CrMn₂Co intermetallic [P4/mmm, no. 123] by MACE-MPA-0 (machine-learned potential) => softest optical mode frequency at q = 0 (negative if unstable) 160.9 cm⁻¹
strontium zinc germanide (SrZn₂Ge₂) [P4/nmm, no. 129], (100) slab, film 4.3 angstroms in thickness by PBEsol => computed E_g 0.00 eV [observed: bulk SrZn2Ge2 (I4/mmm): band gap = 0 eV (metallic, no gap)]
ordered In₀.₅Al₀.₅P₀.₃₇₅As₀.₆₂₅ [Cm, no. 8], Cd-on-In substitution (site 2 of 4), 1/8 substitution by HSE06 (remark: doubtful: it includes the strain energy of another functional's geometry) => ΔE_sub 1.12 eV
GdCu4In [F-43m], Ca substituting for Gd, 1 in 4 by HSE06 => computed energy gap between occupied and unoccupied states 0.000 eV
calcium magnesium rhodium arsenide (Ca₂MgRh₄As₃) [P-4m2, no. 115], Si-on-As substitution (4-fold site), 1/12 substitution by r²SCAN => unit-cell parameter a 4.014 Å, lattice parameter c 11.01 Å, average distance from the dopant site to its 4 nearest neighbors 2.377 Å, per-atom volume change ΔV/V_0 -0.476 %
NiAuSnBi intermetallic [P3m1, no. 156] by PBEsol (remark: without LO-TO splitting) => highest Γ-point phonon frequency 202 cm⁻¹
WC-type RuB, vanadium-on-Ru substitution, 1/18 substitution by HSE06 => electronic density of states near the Fermi level (within about 0.4 eV) 0.256 states/eV per atom
3R-CuInO₂, Pd-on-In substitution, 1/7 substitution by r²SCAN => unit-cell parameter a 3.295 Å, lattice parameter c 17.35 Å, average distance from the dopant site to its 6 nearest neighbors 2.160 Å, per-atom volume change ΔV/V_0 -1.164 %
Sc₆Ru₅ intermetallic [Immm, no. 71] by PBEsol => S-wave velocity of the polycrystalline material 2.387 km s⁻¹, elastic-constant Debye temperature T_D 310.0 K
Ca2NbPt3Ge4 [P-4m2], neutral Ge vacancy (site 1 of 3), 30-atom cell, from the pure elements by r2SCAN+SOC (remark: doubtful: it includes the strain energy of another functional's geometry) => E_f 0.94 eV
Ru₅Rh₄Pt intermetallic [Pm, no. 6], neutral vacant Ru site (site 3 of 5), 40 atoms/cell by HSE06 => electronic density of states near the Fermi level (within about 0.4 eV) 0.893 states/eV per atom
YNi4P2 [P42/mnm] by PBEsol+DMFT => computed E_g 0.00 eV
ordered Zr₀.₈Ti₀.₂Zn [P4/mmm, no. 123] by PBEsol => volume per atom 17.2 Å³/atom
NiAg₂Al₃ intermetallic [P-6m2, no. 187] by HSE06 => electronic density of states near the Fermi level (within about 0.4 eV) 0.222 states/eV per atom
Ta₄Mo₃ intermetallic [I4/mmm, no. 139], Zr-on-Ta substitution (14-fold site), 1/20 substitution by HSE06 (remark: doubtful: it includes the strain energy of another functional's geometry) => ΔE_sub 0.88 eV
Hg3Zn3SeTe5 [Pm], neutral Hg-on-Zn antisite (site 2 of 3), 24-atom cell, from the pure elements by PET-MAD-S 1.6 (machine-learned potential) => E_f 0.92 eV
tantalum gallium boride (Ta₅GaB₂) [Fmmm, no. 69] by vdW-DF-cx => electronic density of states near the Fermi level (within about 0.4 eV) 0.469 states/eV per atom
Co₅Ni₄ intermetallic [I4/mmm, no. 139], Pd-on-Co substitution (next to 8 Co and 4 Ni), 1/15 substitution by r²SCAN => electronic density of states near the Fermi level (within about 0.4 eV) 0.930 states/eV per atom, spin polarization near the Fermi level -71.25 %, net spin magnetic moment per cell 34.6 μ_B, largest atomic spin magnetic moment 1.984 μ_B
Ba₄GeTeBr₂ [P2/m, no. 10] by PBEsol => B_0 22 GPa
Pt₅In intermetallic [C2/m, no. 12], neutral vacant In site, 36-site supercell, μ_In at the In-rich limit by SOGGA (remark: doubtful: it includes the strain energy of another functional's geometry) => E_f 3.28 eV
Ta₄NbW₁₁ intermetallic [P-4m2, no. 115] by PBEsol+DMFT => maximum long-time d-shell magnetic moment in the paramagnetic phase 0.054 μ_B, maximum instantaneous local moment of a d shell 1.707 μ_B
Sc₅RhAg₄ intermetallic [P4/mmm, no. 123], Ti-on-Sc substitution (next to 8 Ag), 1/20 substitution by r²SCAN => electronic density of states near the Fermi level (within about 0.4 eV) 0.768 states/eV per atom, spin polarization near the Fermi level 3.67 %, net spin magnetic moment per cell 2.255 μ_B, largest atomic spin magnetic moment 1.512 μ_B
LiH3O2 [C2/m], neutral H vacancy (site 1 of 2), 48-atom cell by rVV10 => computed largest energy gap near the Fermi level 3.644 eV, computed energy gap between occupied and unoccupied states 0.908 eV
ZnS [P3m1] by B1WC => computed largest energy gap near the Fermi level 3.264 eV, computed energy gap between occupied and unoccupied states 3.264 eV [observed: ZnS (phase not stated): band gap = 3.7 eV (0 K)]
TiW₅AlCu intermetallic [Pmm2, no. 25] by r²SCAN => volume per atom 15.1 Å³/atom
Pd₈Cu₃ intermetallic [C2/m, no. 12], Co-on-Cu substitution (next to 1 Cu and 11 Pd), 1/9 substitution by PBEsol => unit-cell parameter a 8.563 Å, lattice parameter b 3.770 Å, lattice parameter c 9.714 Å, average distance from the dopant site to its 12 nearest neighbors 2.678 Å, per-atom volume change ΔV/V_0 -0.060 %
Ti₄CoZn₃ intermetallic [P4/mmm, no. 123], neutral vacant Co site, 32 atoms/cell by PBEsol => electronic density of states near the Fermi level (within about 0.4 eV) 0.948 states/eV per atom
strontium lanthanum oxide (SrLaO₄) [Cm, no. 8], (010) slab, film 8.1 angstroms in thickness by r²SCAN => electronic density of states near the Fermi level (within about 0.2 eV) 1.134 states/eV per atom
nickel gallium phosphide (Ni₇GaP₂) [I4/mmm, no. 139], neutral vacant P site, 50 atoms/cell by r²SCAN => electronic density of states near the Fermi level (within about 0.4 eV) 0.550 states/eV per atom
Ba9BiAs2O3 [P-3m1] by r²SCAN => electronic density of states near the Fermi level (within about 0.4 eV) 0.507 states/eV per atom
Ti₂Fe intermetallic [I4/mmm, no. 139], (110) slab, film 10.4 angstroms in thickness by MACE-MPA-0 (machine-learned potential) => specific surface energy 1.91 J m⁻²
(110)-oriented ordered Mg₀.₂₅Zn₀.₇₅O surface [Cmcm, no. 63], film 11.0 angstroms in thickness by HSE12s => EA 3.10 eV